DFT results

Task: estimate the r2SCAN meta-GGA result for BaAl₂O₄ in P6₃22 (-1.2% biaxial strain parallel to (0001)).
Answer: volume 14.6 Å³ per atom
As measured, unstrained BaAl2O4 (P6322) has a volume of 14.82 Å³/atom (diffraction).

Task: estimate the rVV10 result for AuC₂N₃ in Cmcm.
Answer: volume 14.2 Å³ per atom